Simulation summary

Within DFT (r2SCAN), monoclinic GaSSc<sub>2</sub> (C2/m) is found to have a unit-cell edge length a of 6.205 Å, a unit-cell parameter b of 3.582 Å, a c lattice constant of 7.203 Å, a density of 4.152 g/cm^3, a mean nearest-neighbour distance of 2.645 Å and a mean Ga–neighbor distance (6 nearest neighbors) of 2.796 Å.
tetragonal AsInPd<sub>5</sub> (P4/mmm) was studied in hybrid DFT (HSE06), where its cell volume per atom equals 16 Å³ per atom.
Ag2SrI4 (C2/m) was studied in DD-r2SCANH, where its calculated E<sub>g</sub>^dir equals 4.550 eV.
rhombohedral Ga<sub>4</sub>InP<sub>4</sub>Sb (R3m) was studied in GFN1-xTB (tight binding), where its cell volume per atom equals 24 Å³ per atom.
tetragonal AgAl<sub>2</sub>LiS<sub>4</sub> (I-4) was studied in r2SCAN+D3(BJ) (remark: without LO-TO splitting), where its highest Γ-point phonon frequency equals 451 cm-1.
Within PET-OMAD-S+D3(BJ) (machine-learned potential), rhombohedral S<sub>2</sub>Zr (R-3m) (remark: without LO-TO splitting) is found to have a highest Γ-point phonon frequency of 354 cm-1. In the lab, S2Zr (1T trigonal, P-3m1) shows a highest zone-centre phonon of 334 cm⁻¹ (300 K, micro-Raman spectroscopy).
Within DFT (r2SCAN), cubic AlCu<sub>2</sub>Ir (F-43m) is found to have a lowest zone-centre optic mode frequency (negative when imaginary) of 147.2 cm-1.
Within r2SCAN+rVV10, monoclinic GeNi<sub>2</sub>Ru<sub>2</sub>Si<sub>3</sub>Sr<sub>2</sub> (C2) (+1.5% biaxial strain parallel to (001)) is found to have a calculated VBM–CBM gap of 0.0 eV.